| compound | symmetry | case | functional | remark | result | measured |
|---|---|---|---|---|---|---|
| Ca₂AgIn | - | film, in (100) orientation,, ~10 Å thick ({110} of the parent cubic lattice) | HSE | - | work function Φ 3.12 eV | - |
| orthorhombic CaPtAs(110) slab | No. 26 | thickness t = 3.9 Å | r²SCAN | - | ionization energy 2.76 eV | - |
| tetragonal Pt₂CuAl | No. 123 | Li_Cu, on 1 of 8 sublattice sites | GGA-PBEsol | - | DOS within ~0.4 eV of E_F 0.224 states/eV per atom | - |
| cubic PtGaGe | No. 216 | - | r²SCAN | - | cell length a 5.968 Å; crystal density 10.54 g/cc; mean nearest-neighbour distance 2.584 Å; minimum distance between any two atoms 2.584 Å | - |
| monoclinic CaV₂O₆ | No. 15 | - | WC | - | average electron effective mass 2.45 m₀ | - |
| SrAgAl2Si | Imm2 | (010) surface, 8.8 Å film | GGA-PBEsol | - | DOS within ~0.2 eV of E_F 0.346 states/eV per atom | - |
| monoclinic BiO₂(001) slab | No. 15 | thickness t = 9.3 Å | PBEsol+D3(BJ) | doubtful: it includes the strain energy of another functional's geometry | specific surface energy 1.45 J/m^2 | - |
| CaSnO3 | R-3 | P substituting for Sn, 1 in 8 | r²SCAN | - | cell length a 5.462 Å; unit-cell parameter c 15.28 Å; mean distance between the dopant and its 6 nearest neighbours 1.761 Å; change in average atomic volume -1.621 % | - |
| orthorhombic Zr₆O₁₁ | No. 25 | Nb_Zr (site 3 of 6), doped with 16.7% niobium | r2SCAN+rVV10 | - | M_tot per cell 1 μB; maximum site-projected spin moment 0.626 μB | - |
| cubic IrAsTe(001) slab | No. 198 | thickness t = 9.2 Å | HISS | - | calculated E_g 0.90 eV | - |
| orthorhombic YbCeSe₃(100) slab | No. 63 | thickness t = 8.0 Å | HSE | - | ionization energy 5.15 eV | - |
| hexagonal Hf₄C₂AsSe | No. 187 | - | GGA-PBEsol | - | average volume per atom 15.4 Å³/atom | - |
| tetragonal Co₈In | No. 139 | - | r²SCAN | without LO-TO splitting | highest-frequency Γ mode without LO–TO splitting 288 1/cm | - |
| hexagonal Zr₂Ga(101̄0) slab | No. 194 | thickness t = 16.7 Å | r2SCAN+D3(BJ) | - | specific surface energy 2.34 J/m^2 | - |
| YIn₆ | - | film, in (100) orientation,, approximately 10 Å thick | HSE | - | work function Φ 3.93 eV | - |
| monoclinic SrBi₂O₄ | No. 12 | Pd_Bi (site 2 of 2), doped with 25% palladium | HISS | doubtful | calculated largest gap near E_F 1.431 eV | - |
| thortveitite-type In₂Si₂O₇ | - | Au_In, on 1 of 6 sublattice sites | vdW-DF-C09 | doubtful | calculated largest gap near E_F 1.065 eV | - |
| rhombohedral LaGaO₃ | No. 167 | K_La, on 1 of 8 sublattice sites | HSE | - | calculated largest gap near E_F 4.879 eV; calculated highest occupied to lowest unoccupied eigenvalue gap 0.000 eV; M_tot per cell 2 μB; maximum site-projected spin moment 0.173 μB | undoped LaGaO3 (Pnma): band gap 4.4 eV |
| tetragonal Co₂Ni₃Cu₂ | No. 107 | neutral v_Cu (next to 8 Cu and 4 Ni), calculated in a cell of 35 atoms | BEEF-vdW | - | DOS within ~0.4 eV of E_F 1.013 states/eV per atom; spin polarization near the Fermi level -64.48 %; M_tot per cell 25.27 μB; maximum site-projected spin moment 1.716 μB | - |
| rhombohedral Zn₇S₆Te | No. 160 | - | TM | - | calculated largest gap near E_F 0.310 eV; calculated highest occupied to lowest unoccupied eigenvalue gap 0.310 eV | - |
| monoclinic ScAg₈Zn₄ | No. 12 | - | r²SCAN | - | cell length a 10.57 Å; lattice constant b 9.232 Å; unit-cell parameter c 5.140 Å | - |
| tetragonal Nb₂CrPt₉ | No. 123 | - | MS0 | - | DOS within ~0.4 eV of E_F 0.518 states/eV per atom; spin polarization near the Fermi level 26.70 %; maximum site-projected spin moment 3.511 μB | - |
| LaTlSe2 | R-3m | neutral Se-on-Tl antisite, 28-atom cell, from the pure elements | MACE-MPA-0 (machine-learned potential) | - | energy of formation 3.29 eV | - |
| orthorhombic CN(010) slab | No. 58 | thickness t = 10.6 Å | GGA-PBEsol | - | calculated E_g 0.00 eV | - |